compound & symmetry & case & theory & cell volume per atom [Å^3/atom] & experimental value \\
\hline
Hf₃Cu & P4/mmm & - & r²SCAN & 19.4 & - \\
Pd₂Au₈InSn & P1̄ & - & BEEF-vdW & 18.8 & - \\
CoPtCu & Imm2 & - & EAM (force field) & 12.1 & - \\
Ca₂MgN₆C₆O₆ & R3̄ & - & vdW-DF2 & 10.6 & - \\
Ca₂SnS₃ & Immm & - & PBEsol & 23.0 & - \\
La₂CoGe & R3m & - & PET-OMat-S (machine-learned potential) & 29.2 & - \\
Cu2HgSiSe4 & I-42m & - & PBEsol+D3 & 22.1 & - \\
ZrCoZnIn & F4̄3m & - & HSE06 & 16.1 & - \\
ZnSnO₃ & Amm2 & - & B3LYP & 17.2 & - \\
MgSn₂Te₃ & P3̄m1 & - & TPSS & 30.7 & - \\
MnAu₂Ga & Fm3̄m & [110] axis strained uniaxially by +1.2% & HISS & 16.8 & - \\
Ta4AuIn3 & P4/mmm & - & PBEsol & 18.4 & - \\
Y₅ScC₄ & C2/m & - & HISS & 20.6 & - \\
VPd₂Pt & P4/mmm & -2.4% equibiaxial strain in (100) & LDA & 13.6 & - \\
AuZn₅ & P6̄2m & at 2.5 GPa & r2SCAN+SOC & 14.2 & - \\
beta-NbNO & - & - & r²SCAN & 10.7 & volume 10.65 Å³/atom (diffraction) \\